According to r2SCAN-L, rock-salt SrSe has a volume of 30.6 Å³/atom. When it is measured, the volume is 30.23 Å³/atom (diffraction).
At the PBEsol+U level, rutile MnF$_{2}$ (P4$_{2}$/mnm, No. 136) (remark: of the electrons alone, at long wavelengths, on the crystal relaxed again in that) shows a refractive index of 1.58 and a birefringence of 0.0319. In the lab, it shows a refractive index of 1.4 (single crystal, at 6000 nm) and a size of the birefringence of 0.029 (at 632 nm).
According to GGA-PBE, C15 YFe$_{2}$ has a spin moment of Y of 0.32 μB.
According to B3LYP, zircon-type LuVO$_{4}$ (structure from r2SCAN relaxation) has a calculated band gap of 4.76 eV. Experiment gives LuVO4 (I41/amd) a band gap of 3.8 eV (single crystal).